Calculated properties

Within rVV10, Ge3Se2Te (P3m1, no. 156) is found to have a calculated widest gap near the Fermi level of 0.547 eV and a calculated gap between filled and empty levels of 0.547 eV.
Within hybrid DFT (HSE06), Ga-site Tl (Tl_Ga) (site 2 of 3) in Ag3Ga2AlSe6 (I-4, no. 82) (site fraction 1/4) is found to have a calculated widest gap near the Fermi level of 1.308 eV and a calculated gap between filled and empty levels of 1.308 eV.
Within evGW@r²SCAN, O-site N (N_O) (site 8 of 8) in ordered Ta1.5Nb0.5O5 (Cm, no. 8) (x_N = 10%) is found to have a calculated widest gap near the Fermi level of 2.792 eV and a calculated gap between filled and empty levels of 2.792 eV.
Within hybrid DFT (HSE06), Ga-site Zn (Zn_Ga) in K2LiGaF6 (Fm-3m, no. 225) (site fraction 1/4) (remark: doubtful: the run may have ended in a false, metastable or unconverged electronic or spin state) is found to have a calculated widest gap near the Fermi level of 7.358 eV and a calculated gap between filled and empty levels of 1.014 eV.
CN (Pnnm, no. 58) was studied in hybrid DFT (HSE06), where its calculated widest gap near the Fermi level equals 5.357 eV and its calculated gap between filled and empty levels equals 5.357 eV.
Within r²SCAN+D3(BJ)-ATM, In-site Si (Si_In) in monoclinic indium niobate (site fraction 1/4) is found to have a calculated widest gap near the Fermi level of 3.224 eV and a calculated gap between filled and empty levels of 0.110 eV.
A Ni substitutional (Ni_Ge) (site 1 of 2) in germanium-III (site fraction 1/48) was studied in hybrid DFT (HSE06), where its calculated widest gap near the Fermi level equals 0.307 eV and its calculated gap between filled and empty levels equals 0.307 eV.
CdZn3O4 (Pm) was studied in hybrid DFT (HSE06), where its calculated widest gap near the Fermi level equals 1.879 eV and its calculated gap between filled and empty levels equals 1.879 eV. In the lab, CdZn3O4 (alloy, P63mc) shows a band gap of 2.46 eV (film, near-band-edge luminescence).
K2AgCuTe2 (P-6m2) was studied in Hartree-Fock, where its calculated widest gap near the Fermi level equals 6.962 eV and its calculated gap between filled and empty levels equals 6.962 eV.
GaAl2B2N5 (Imm2) was studied in r²SCAN+D3(BJ)-ATM, where its calculated widest gap near the Fermi level equals 3.332 eV and its calculated gap between filled and empty levels equals 3.332 eV.
Within revM11, Ca2GeSiN4 (I-4, no. 82) is found to have a calculated widest gap near the Fermi level of 10.76 eV and a calculated gap between filled and empty levels of 10.76 eV.
Cd2Zn2SSe3 (Amm2, no. 38) was studied in HISS, where its calculated widest gap near the Fermi level equals 2.297 eV and its calculated gap between filled and empty levels equals 2.297 eV.
Rb2KInF6 (I4/m) was studied in hybrid DFT (HSE06), where its calculated widest gap near the Fermi level equals 7.559 eV and its calculated gap between filled and empty levels equals 7.559 eV.
Within hybrid DFT (HSE06), a neutral Se interstitial (Se_i) in CdHg5Se2Te4 (Cm, no. 8) (36 atoms per supercell) is found to have a calculated widest gap near the Fermi level of 0.339 eV and a calculated gap between filled and empty levels of 0.339 eV.
A neutral Cs monovacancy (V_Cs) in Cs2Zn3S4 (Ibam, no. 72) (36 atoms per supercell) was studied in DFT-LDA, where its calculated widest gap near the Fermi level equals 2.590 eV and its calculated gap between filled and empty levels equals 0.000 eV.
Within hybrid DFT (HSE06), a neutral F monovacancy (V_F) (7-fold site) in Pb7F12Cl2 (P-6, no. 174) (42 atoms per supercell) is found to have a calculated widest gap near the Fermi level of 3.108 eV, a calculated gap between filled and empty levels of 1.305 eV, a net spin moment of the cell of 1 μB and a largest spin moment on one atom of 0.127 μB.
Within hybrid DFT (HSE06), a neutral O interstitial (O_i) in Na2Al2SSe3 (C2, no. 5) (48 atoms per supercell) is found to have a calculated widest gap near the Fermi level of 3.659 eV and a calculated gap between filled and empty levels of 3.659 eV.
Within DFT-LDA, O-site H (H_O) (site 2 of 3) in θ-alumina (site fraction 1/36) (remark: doubtful: a missing or small moment may come from starting with too little spin, or none) is found to have a calculated widest gap near the Fermi level of 4.285 eV and a calculated gap between filled and empty levels of 0.000 eV. Experimentally, undoped Al2O3 (θ, C2/m) has a band gap of 7.4 eV.
Within HSE06+D3(BJ), Se substituting for Te (site 1 of 7) in Bi3Sb3S2Te7 (P1) (1 in 14) is found to have a calculated widest gap near the Fermi level of 0.775 eV and a calculated gap between filled and empty levels of 0.775 eV.
Within hybrid DFT (HSE06), Cd-site Ag (Ag_Cd) in stannite copper cadmium germanium selenide (I-42m, no. 121) (site fraction 1/5) is found to have a calculated widest gap near the Fermi level of 0.825 eV and a calculated gap between filled and empty levels of 0.000 eV. In experiments on undoped Cu2CdGeSe4 (stannite, I-42m), the band gap is 1.29 eV (300 K, indirect).
Within DD-RSH-CAM, tetragonal red lead is found to have a calculated widest gap near the Fermi level of 2.682 eV and a calculated gap between filled and empty levels of 2.682 eV. When it is measured, the band gap is 2.25 eV (red lead).
Cl-site Br (Br_Cl) (site 1 of 3) in tungsten tetrachloride (WCl4) (C2/m, no. 12) (site fraction 1/24) was studied in OFR2, where its calculated widest gap near the Fermi level equals 0.847 eV and its calculated gap between filled and empty levels equals 0.235 eV.
SiGe (P-4m2) was studied in r²SCANh, where its calculated widest gap near the Fermi level equals 1.024 eV and its calculated gap between filled and empty levels equals 1.024 eV. Experiment gives Si0.5Ge0.5 (alloy, amorphous) an optical gap of 1.45 eV (film, hydrogenated a-Si,Ge:H, about 50 at.% Ge, glow discharge, Tauc plot).
Within DD-RSH-CAM, MgBe2Te3 (Cc) is found to have a calculated widest gap near the Fermi level of 3.065 eV and a calculated gap between filled and empty levels of 3.065 eV.